C8H26Al2N4 (P-1), +1% biaxial strain in the (001) plane by r2SCAN+D3(BJ) -> calculated band gap 4.10 eV
ordered In0.5Ga0.5P0.25Sb0.75 (P4mm) by PET-OMAD-S (machine-learned potential) (remark: doubtful: the cells may differ in a second way, such as a distortion that only some of them made, so their differences needn't come from the stated change) -> volume 24.8 Å³ per atom
TiNi6Zn (P-6m2) by rev-vdW-DF2 -> magnetic moment 0.06 μB per atom
Zr4N (Pm-3m) by WC -> density of states within about 0.2 eV of the Fermi level 0.792 states/eV per atom
Cd2Pb3SnS6 (P3m1) by TM (remark: doubtful: it includes the strain energy of another functional's geometry) -> formation energy -0.57 eV per atom
IrNiCoCu (P3m1) by DFT-LDA -> volume 11.6 Å³ per atom
MnFe3Co (I4mm) by PET-OMat-S (machine-learned potential) -> bulk modulus 134 GPa
PtPd3P (C2/m) by HSE06 hybrid DFT -> calculated band gap 0.00 eV
Ga4BP5 (R3m) by GFN1-xTB (tight binding) -> volume 20.5 Å³ per atom
C16H4Br4N4 (P-1), (100)-plane biaxial strain: +3.6%, cell clamped out of plane by r2SCAN+D3(BJ) (remark: doubtful) -> hole mass (harmonic mean over directions) 1.817 m_e
V2CrRh9 (P4/mmm) by DFT (PBEsol) (remark: without LO-TO splitting) -> highest zone-center phonon 258 cm⁻¹
CoNi3Cu4 (Cmm2) by optB88-vdW -> density of states within about 0.2 eV of the Fermi level 1.151 states/eV per atom, spin polarisation near the Fermi level -60.36 %, largest spin moment on one atom 1.499 μB
SrLa2SnO6 (R3), R3 order with 40% unlike pairs by DD-PBE0 (remark: doubtful: a label or description may not fit the structure that was computed) -> calculated band gap 5.57 eV
TaAlCo3Cu (R3m) by r2SCAN meta-GGA (remark: doubtful: it includes the strain energy of another functional's geometry) -> formation energy -0.12 eV per atom
dihafnium silicide (P-62m) by HSE12 -> calculated band gap 0.00 eV
Mn3Pt (P-4m2), under biaxial strain of +4.5% in the (100) plane by WC -> calculated band gap 0.00 eV; vs expt.: unstrained Mn3Pt (cubic L1_2, Pm-3m): band gap 0 eV (metallic, no gap)